Simulation summary

- MgCuO2 (space group P-6m2), +2% biaxial strain in the (0001) plane, other dimensions held: PBEsol+U (remark: doubtful) energy relative to the unstrained cell 7.532 meV/atom
- TiTaWSi6 (space group No. 3), uniaxial [001] strain of -1.5%: r2SCAN volume 13.7 Å³ per atom
- magnesium oxide (space group No. 166), (0001)-plane biaxial strain: +1%: PBEsol volume 9.6 Å³ per atom [lab value: unstrained MgO (Fm-3m): volume = 9.34 Å³/atom (diffraction)]
- CrFeCoCu (space group No. 216): r2SCAN calculated band gap 0.00 eV